Q: What does WC give for LaCuGa3 [I4mm] (under uniaxial strain of -1% in the [110] direction)?
A: The V/N is 18.7 Å^3/atom.
Experimentally, unstrained LaCuGa3 (I4mm) has a volume of 19.17 Å³/atom (293 K, diffraction).

Q: What does HSE06 give for Hf4Ti2SiGe3 [Amm2] (-2.4% uniaxial strain along [100])?
A: The V/N is 17.5 Å^3/atom.

Task: estimate the rev-vdW-DF2 result for TiSn3S7Te [P3m1] (under uniaxial strain of +1.2% in the [11-20] direction).
Answer: V/N 23.2 Å^3/atom

Q: What does rVV10 give for Xe [P63/mmc] (at 1.5 GPa)?
A: The V/N is 46.7 Å^3/atom.

Q: What does optB86b-vdW give for Hf3Si2 [P4/mbm]?
A: The V/N is 17.9 Å^3/atom.

Task: estimate the HSE06 result for Pb2TiSnO6 [Pmm2].
Answer: V/N 13.2 Å^3/atom

Q: What does HSE06 give for Mg8SeTe7 [Fmm2] (biaxial ε∥ = -1.5%, (100) plane)?
A: The V/N is 32.1 Å^3/atom.

Task: estimate the PET-OMat-S (machine-learned potential) result for Hf2Ti2IrCu [P4/mmm] (biaxial ε∥ = -1.2%, (001) plane).
Answer: V/N 17.0 Å^3/atom

Q: What does LDA give for CuGaSi2O6 [R3] (+1% biaxial strain in the (0001) plane)?
A: The V/N is 8.8 Å^3/atom.

Q: What does MACE-MPA-0 (machine-learned potential) give for CaFeOS [Cmc21] (remark: doubtful: it relaxed to a cell whose proportions differ from the given one's by over 8%)?
A: The V/N is 18.2 Å^3/atom.
Measurements on CaFeOS (P63mc) find a volume of 17.29 Å³/atom (293 K, diffraction).

Q: What does PBEsol give for CrNbZn4 [F-43m]?
A: The V/N is 13.8 Å^3/atom.

Task: estimate the r2SCAN result for MgZnO2 [Pmmn].
Answer: V/N 9.5 Å^3/atom

Q: What does HSE06 give for Ba2Ca2Zn2AsPBi2 [Cm] (at 1.5 GPa)?
A: The V/N is 28.6 Å^3/atom.

Q: What does r2SCAN give for Ta4Cu [I4/m]?
A: The V/N is 17.0 Å^3/atom.

Q: What does PBEsol give for CsUO3Br [P21/m] (+1% uniaxial strain along [010])?
A: The V/N is 23.7 Å^3/atom.

Task: estimate the HSE06 result for La4Ru4AlGa [C2].
Answer: V/N 22.0 Å^3/atom

Q: What does MACE-MPA-0 (machine-learned potential) give for Fe2Co2Pd3 [R3m]?
A: The V/N is 13.5 Å^3/atom.

Task: estimate the PET-OMat-S (machine-learned potential) result for KCO2H [Cmcm] (biaxial ε∥ = +2%, (100) plane).
Answer: V/N 15.2 Å^3/atom

Task: estimate the r²SCAN+rVV10+SOC result for ScInS2 [P63/mmc] (biaxial ε∥ = -1%, (10-10) plane).
Answer: V/N 21.8 Å^3/atom

Q: What does rev-vdW-DF2 give for C3H12AlN [R3m]?
A: The V/N is 9.5 Å^3/atom.

Task: estimate the SevenNet-l3i5 (machine-learned potential) result for Sc2PAlO6 [R3].
Answer: V/N 11.6 Å^3/atom

Task: estimate the PET-OMat-S (machine-learned potential) result for Ba2Ge2AsP3 [C2] (under uniaxial strain of -1.6% in the [001] direction).
Answer: V/N 27.1 Å^3/atom

Q: What does PBEsol give for Cr3PtAu4 [P2/m]?
A: The V/N is 15.5 Å^3/atom.

Task: estimate the PBEsol result for Pb2Cd2S3Se [Pmm2].
Answer: V/N 30.4 Å^3/atom